Calculated properties

YHF2 (space group P4/mmm) | DFT (PBEsol) | shear modulus (VRH average): 25.74 GPa | polycrystalline Young's modulus (Hill): 67.57 GPa | elastic constant C11: 217.1 GPa | elastic constant C12: 12.37 GPa | elastic constant C13: 6.44 GPa
MgLu2Al (space group Fm-3m) | MACE-MPA-0 (machine-learned potential) | shear modulus (VRH average): 34.91 GPa | polycrystalline Young's modulus (Hill): 87.07 GPa | elastic constant C11: 80.38 GPa | elastic constant C12: 45.85 GPa | elastic constant C44: 55.74 GPa | polycrystalline Poisson's ratio ν (Hill average): 0.247
rhombohedral germanium telluride | RPBE | shear modulus (VRH average): 17.78 GPa | polycrystalline Young's modulus (Hill): 42.75 GPa | elastic constant C11: 74.54 GPa | elastic constant C12: 16.25 GPa | elastic constant C13: 12.66 GPa; vs measured: shear modulus = 23.4 GPa (ultrasonic pulse-echo time of flight), Young's modulus = 50.9 GPa (resonant ultrasound spectroscopy at room temperature)
SnSiO4 (space group F-43m) | SevenNet-0+D3(BJ) (machine-learned potential) | shear modulus (VRH average): 23.31 GPa | polycrystalline Young's modulus (Hill): 65.06 GPa | elastic constant C11: 120.0 GPa | elastic constant C12: 95.81 GPa | elastic constant C44: 36.14 GPa | polycrystalline Poisson's ratio ν (Hill average): 0.396
In2Ga5P2Sb5 (space group Cm) | PET-OMAD-S (machine-learned potential) | shear modulus (VRH average): 26.16 GPa | polycrystalline Young's modulus (Hill): 66.94 GPa
zinc-blende aluminum phosphide (space group F-43m) | DFT (PBE) | shear modulus (VRH average): 47.12 GPa | polycrystalline Young's modulus (Hill): 118.8 GPa | elastic constant C11: 125.7 GPa | elastic constant C12: 61.26 GPa | elastic constant C44: 60.82 GPa
potassium bromide (space group Pm-3m) | PET-MAD-S 1.6 (machine-learned potential) | shear modulus (VRH average): 6.70 GPa | polycrystalline Young's modulus (Hill): 17.64 GPa | elastic constant C11: 42.09 GPa | elastic constant C12: 2.97 GPa | elastic constant C44: 2.62 GPa | polycrystalline Poisson's ratio ν (Hill average): 0.316; vs measured: KBr (Fm-3m): shear modulus = 8 GPa (polycrystal, 97% dense); KBr (cubic, Fm-3m): Young's modulus = 26.9 GPa (single crystal); KBr (rock salt, Fm-3m): Poisson's ratio = 0.283 (298 K, Hill average of single-crystal constants, ultrasonic pulse)
Hg6SSe5 (space group P3m1) | Stillinger-Weber (force field) | shear modulus (VRH average): 19.61 GPa | polycrystalline Young's modulus (Hill): 52.48 GPa | elastic constant C11: 81.90 GPa | elastic constant C12: 42.42 GPa | elastic constant C13: 38.23 GPa | elastic constant C33: 85.58 GPa